Formula & Space group & Functional & Average volume per atom [Å3/atom] & observed \\
\hline
a-type potassium trifluorocuprate(II) & I4/mcm & PBE & 14.2 & volume = 13.48 Å³/atom (diffraction) \\